- triclinic AuGaZrO₄ [P1̄]: DFT (r2SCAN) volume 12.7 Å³/atom
- monoclinic Rb₉Pt₂C₄I₅ [C2/m]: r²SCAN+rVV10 volume 38.7 Å³/atom
- Ti3B2 [Cmmm]: DFT (r2SCAN) volume 12.6 Å³/atom
- trigonal BaCu₂S₂ [P3̄m1]: r²SCAN+rVV10 volume 19.8 Å³/atom; vs expt.: BaCu2S2 (Pnma): volume 19.51 Å³/atom (diffraction)